Computed values

crystal & space group & theory & theoretical energy band gap [eV] & measured \\
\hline
La4InSb2 & I-42d & r2SCAN+rVV10 & 0.0 & - \\
Y$_4$CuTe & Pnma & HSE06 & 0.0 & - \\
ZnIn$_2$SnO$_6$ & Ibca & r2SCAN+rVV10 & 1.5 & - \\
MgB$_7$ & Imma & HSE06 & 2.2 & band gap = 1.9 eV (single crystal, UV-vis spectroscopy) \\
Mg$_{30}$CdZnO$_{32}$ & P4/mmm & HSE06 & 5.7 & - \\
NbW$_4$Si$_{10}$ & I4/mmm & r2SCAN & 0.0 & - \\
AgC$_6$O$_2$N$_2$H$_5$S & P2$_1$/c & DD-RSH-CAM with spin-orbit coupling & 5.0 & - \\
YNbN$_2$ & P6$_3$/mmc & r2SCANh & 0.4 & - \\
Mg$_6$SnO$_8$ & Fm$\bar{3}$m & HSE06 & 5.6 & - \\
Rb$_{10}$O$_3$Br$_4$ & I4/mmm & HSE06 & 1.7 & - \\
Cd4SiSe6 & Cc & G0W0 with spin-orbit coupling & 2.0 & band gap = 1.74 eV (single crystal, direct, photocurrent quantum yield spectra) \\
NaHSO$_4$·H$_2$O & Cc & HSE06 & 7.6 & - \\